| Crystal | Space group | System | Theory | Remark | Enthalpy of formation [eV per atom] | measured |
|---|---|---|---|---|---|---|
| Sn2GeC | P-4m2 | - | DFT (PBE) | - | 0.63 | - |
| yttrium nitride (YN) | P6_3/mmc | initial structure: NiAs type | PET-OMAD-S (machine-learned potential) | - | -1.52 | YN (cubic, Fm-3m): formation enthalpy -299.2 kJ/mol (298 K) |
| LaScGa2O6 | I-42m | - | DFT (PBEsol) | - | -2.63 | - |
| Li3AgB4C4 | P2/m | - | PET-MAD-S 1.6 (machine-learned potential) | - | -0.26 | - |
| HfMoN2 | P3m1 | - | MACE-MPA-0 (machine-learned potential) | - | -0.83 | - |
| Pb2ZrSnO6 | Cm | - | DFT (PBE) | doubtful: it includes the strain energy of another functional's geometry | -1.86 | - |
| InAlO3 | Cm | - | MACE-MPA-0+D3(BJ) (machine-learned potential) | - | -2.37 | - |
| NiCu3 | P-6m2 | - | MACE-MPA-0 (machine-learned potential) | - | 0.02 | - |
| HFeO2 | Cmcm | relaxed from Cmcm | DFT (PBE) | - | -1.14 | formation enthalpy -549.6 kJ/mol, or -1.424 eV/atom (powder, 298.15 K, acid-solution calorimetry) |
| NbWMoSi6 | Fmm2 | - | r2SCAN meta-GGA | - | -0.39 | - |
| GeSc2Se2Te2 | I-4m2 | - | DFT (PBEsol) | - | -0.99 | - |
| EuAuCd | Pnma | - | PBE+U | - | -0.62 | - |